With DFT-r2SCAN, we obtain for C10H2F3 in Amm2 a net spin moment of 0.00 μB/atom.
With r2SCAN+rVV10, we obtain for NOF in P2_12_12_1 a G of 7 GPa and a Young's modulus of 16 GPa.
Calculations on KGaBiSb2As in Pnma with DFT-HSE06 yield a theoretical band gap Eg of 0.60 eV.
With DFT-r2SCAN, we obtain for LiRu2Si in Fm-3m an incompressibility of 217 GPa.
Calculations on Sb2Te2Se in P-3m1 with DFT-HSE06 yield a theoretical band gap Eg of 0.42 eV. Measurements on Sb2Te2Se (alloy, R-3m) find a band gap of 0.24 eV (300 K, infrared transmission).
With DFT-PBEsol, we obtain for Ti3Pt2CuO in Fd-3m a V/N of 13.2 Å³ per atom.
Calculations on Cu2O3 in Fdd2 (temperature: 900, bands: hse06, carriers: electrons, doping: 19) with AMSET without the carriers' screening of phonons (r2SCAN's bands fitted to HSE06's, with spin-orbit coupling) yield an electron mobility at 900 K (AMSET) of 47 cm²/Vs, an electron mobility μe at 900 K along the second-highest-mobility axis (AMSET) of 50 cm²/Vs, a polar optical phonon (POP) fraction of intrinsic electron scattering at 900 K of 78 %, a polar optical phonon scattering rate of electrons in the pure crystal at 900 K of 23.1 per ps, an electron drift mobility μ computed using AMSET at a carrier density of 10¹⁹ cm⁻³ and 900 K of 34 cm²/Vs and an AMSET n-type conductivity at 900 K for n = 10¹⁹ cm⁻³ of 54 S/cm.
Calculations on SrRu2Rh2B4 in P-4 with DFT-r2SCAN yield a net spin moment of 0.00 μB/atom.
Calculations on AgAlS2 in R3m with DFT-HSE06 yield a theoretical lowest direct bandgap of 2.82 eV. Experimentally, AgAlS2 (I-42d) has a band gap of 3.13 eV (single crystal, room-temperature gap).
Calculations on BeAl2GeN4 in Pmn2_1 with DFT-HSE06 yield a theoretical band gap Eg of 5.27 eV.
With HSE06, on the structure from r2SCAN, we obtain for Ba3Sc2IrO9 in P-3m1 a high-frequency dielectric constant of 5.27.
With DFT-r2SCAN, we obtain for Y3Ni4Be2B6 in Pmmm a net spin moment of 0.00 μB/atom.
Calculations on SnP2O7 in P6_3/m with G0W0 from r2SCAN (with r2SCAN's spin-orbit coupling added) yield a minimum vertical band gap from one-shot GW with spin-orbit coupling of 8.02 eV and a smallest vertical gap minus band gap by single-shot GW including spin-orbit effects of 0.01 eV.
Calculations on Mn2SnS4 in Cmmm with DFT-r2SCAN yield a net spin moment of 0.00 μB/atom.
With Boltzmann equation in r2SCAN, with Ga's mass set to 115, we obtain for LiZnGaGeP2S2 in P-42_1m (temperature: 300, mass of: Ga, mass: 115.0) a relative coherence contribution to the lattice thermal conductivity at 300 K (BTE, r2SCAN, one element's mass changed) of 1.02 %, a four-phonon scattering fraction for heat-carrying modes at 300 K from the Boltzmann transport equation with r2SCAN and an altered atomic mass for one element of 9.0 %, a mean free path above which phonons carry half of the heat at 300 K (Boltzmann transport equation, r²SCAN, altered mass for one element) of 164.2 nm, an a-axis lattice thermal conductivity κ_lat at 300 K with mass substitution on one element (r2SCAN, phonon BTE) of 19.70 W/(m·K), a r2SCAN lattice thermal conductivity κ_lat in the b direction at 300 K from the Boltzmann transport equation with one element's mass altered of 19.70 W/(m·K) and a c-axis lattice thermal conductivity at 300 K from the Boltzmann transport equation in r2SCAN with the atomic mass of one element altered of 5.48 W/(m·K).
With DFT-r2SCAN, we obtain for Be2GeO4 in Pnnm a net spin moment of 0.00 μB/atom.